According to PBEsol, a (110)-oriented slab of InP (approx. thickness 8 Å, Sb instead of the outermost P) has an IP of 4.25 eV. At the LDA level, a Ga substitutional on Sn (GaSn) in SnCdZn3Ag3 (Pmm2, No. 25) (sublattice concentration 1/4) (remark: doubtful: it includes the strain energy of another functional's geometry) shows a substitutional energy of -0.19 eV. According to PBEsol, ordered YAl0.5In0.5N2 (Pmm2, No. 25) has a mean Al–neighbor distance (6 nearest neighbors) of 2.241 angstrom. At the LDA level, the (11-20) surface of CdSnSb2 (R3m) (7.1 Å film) shows a work function φ of 4.83 eV. According to PBEsol, MoTiN2 (P-6m2, No. 187) has a mean density of states in a window of roughly ±0.2 eV centred on E_F of 0.343 states/eV per atom and a Fermi-surface average of v_F of 2.081 10⁵ m/s. At the PBEsol level, InMg (R-3m, No. 166) shows an a-axis lattice constant of 3.328 angstrom, a c-axis length of 14.36 angstrom, a ρ_calc of 5.030 g/cm3, a mean distance to the closest neighbouring atom of 3.070 angstrom and a mean In–neighbor distance (12 nearest neighbors) of 3.199 angstrom. According to PBEsol, neutral Li in an interstitial position (Li_i) in ReLa2O5 (P4/n, No. 85) (relative to the pure elements, supercell of 32 atoms) has a defect formation energy of -0.31 eV. At the PBE level, a Ga substitutional on Si (GaSi) (site 1 of 2) in SiO2 (P-1, No. 2) (sublattice concentration 1/12) shows a net μ_spin per cell of 1 μB and a largest local spin magnetic moment μ_spin of 0.161 μB. At the SevenNet-l3i5 (machine-learned potential) level, the (010) surface of TaTiO4 (Cmmm) (3.4 Å film) shows a surface energy of 0.78 J m-2. According to r2SCAN, a nanosheet of PbSb2Te4 (R-3m, No. 166) (1-layer slab) has a conduction band minimum below the vacuum level of 4.21 eV. According to r2SCAN+D3(BJ), a P substitutional on Te (PTe) (next to 3 Sb) in InSbSTe2 (R3m, No. 160) (sublattice concentration 1/14) has a substitutional energy of 0.80 eV. According to r2SCAN+rVV10, a nanosheet of SnTiS4 (C2/m, No. 12) (1-layer slab) (remark: doubtful: it includes the strain energy of another functional's geometry) has a ΔH_f of -0.95 eV atom⁻¹. When bulk GaAgSe2 (I-42d) is measured, the band gap is 1.83 eV. According to PBEsol+D3, chalcopyrite GaAgSe2 (110) (I-42d, No. 122) (8.4 Å slab) has a theoretical energy band gap of 1.40 eV. At the PBEsol level, ordered Cd0.8Zn0.2S0.6Se0.4 (Imm2, No. 44) shows an average volume per atom of 24.8 A^3/atom. As measured, bulk Ga2S3 (Cc) has a band gap of 2.8 eV. According to LDA, Ga2S3 (110) (Imm2, No. 44) (13.7 Å slab) has a theoretical energy band gap of 2.14 eV. According to PET-MAD-S 1.6 (machine-learned potential), ordered K3AuSi2.5Ge1.5 (Pm, No. 6) has an average volume per atom of 29.5 A^3/atom.